Within PBEsol, monoclinic C2Fe5Ni (C2, No. 5) is found to have a theoretical band gap of 0.00 eV.
The (110) surface plane of tetragonal PbSnTe2 (P4/mmm, No. 123) (16.2 Å film) was studied in PBE, where its theoretical band gap equals 0.35 eV.
Within WC, the (001) surface plane of orthorhombic CN2NbTi2 (Immm, No. 71) (18.3 Å film) is found to have a theoretical band gap of 0.00 eV.
A 2D sheet of trigonal BrIMg (P3m1, No. 156) (3 layers) was studied in WC, where its theoretical band gap equals 3.23 eV.
Within LDA, a 2D sheet of monoclinic HfSSe (Cm, No. 8) (2 layers) is found to have a theoretical band gap of 0.50 eV.
GeSi3 (Pmn21) was studied in PBE, where its theoretical band gap equals 0.54 eV.
A 2D sheet of monoclinic SSeSn (C2/m, No. 12) (2 layers) was studied in HSE06, where its theoretical band gap equals 1.52 eV. In the lab, SSeSn (alloy, P-3m1) shows a band gap of 1.59 eV (nanostructure, diffuse reflectance).
Within PBE+D3(BJ), a sheet of ZrTiSn2Se8 (P2/m) (1 layer) is found to have a theoretical band gap of 0.00 eV.
Within r2SCAN, cassiterite (tin dioxide) is found to have a theoretical band gap of 1.22 eV. Measurements on it find a band gap of 3.7 eV (rutile, 0 K).
Within HSE06@PBE, the (10-10) surface plane of wurtzite aluminum antimonide (15.1 Å film) is found to have a theoretical band gap of 1.50 eV. Experimentally, bulk AlSb (F-43m) has a band gap of 1.62 eV (300 K).
Within PBE, tetragonal HfO8TaZr2 (I-42m, No. 121) is found to have a theoretical band gap of 0.00 eV.
Within optB88-vdW, a 2D sheet of orthorhombic S5TaV (Pmm2, No. 25) (2 layers) is found to have a theoretical band gap of 0.00 eV.
Cu2GaAlO4 (P-3m1) was studied in revPBE+D3(BJ), where its theoretical band gap equals 1.24 eV. Measurements on CuAl0.5Ga0.5O2 (alloy, R-3m) find a band gap of 2.84 eV (optical absorption).
The (001) surface plane of rutile-type molybdenum dioxide (4.0 Å film) was studied in WC, where its theoretical band gap equals 0.00 eV.
A 2D sheet of monoclinic As2Br2ScV (Pm, No. 6) (1 layer) was studied in LDA, where its theoretical band gap equals 0.68 eV.
Within HSE06, monoclinic Cd6S4SeTe (Cm, No. 8) is found to have a theoretical band gap of 0.00 eV.
The (11-20) surface plane of rhombohedral Al2AsP (R3m, No. 160) (15.8 Å film) was studied in PBEsol, where its theoretical band gap equals 0.98 eV.
Within PBE, monoclinic AsGa6In2P6Sb (Cm, No. 8) is found to have a theoretical band gap of 0.00 eV.
The (11-20) surface plane of trigonal CrMo2N4W (P-3m1, No. 164) (5.6 Å film) was studied in PBE (remark: doubtful), where its theoretical band gap equals 0.00 eV.
A 2D sheet of trigonal Ga2SSe (P-3m1, No. 164) (4 layers) was studied in PBE+D3(BJ), where its theoretical band gap equals 1.45 eV.
Within LDA, a 2D sheet of 2H-tungsten ditelluride (3 layers) is found to have a theoretical band gap of 0.92 eV. When WTe2 (1T' monolayer, Pmn21) is measured, the band gap is 0.06 eV (monolayer, film, ARPES).
Within HSE06@PBE, trigonal CdMgO6Zn4 (P3m1, No. 156) is found to have a theoretical band gap of 1.89 eV.
Within PBE+rVV10L, the (11-20) surface plane of rhombohedral AgAu (R-3m, No. 166) (7.3 Å film) is found to have a theoretical band gap of 0.00 eV.
The (100) surface plane of orthorhombic AgLiS (Cmcm, No. 63) (6.8 Å film) was studied in HSE06@PBE, where its theoretical band gap equals 3.03 eV.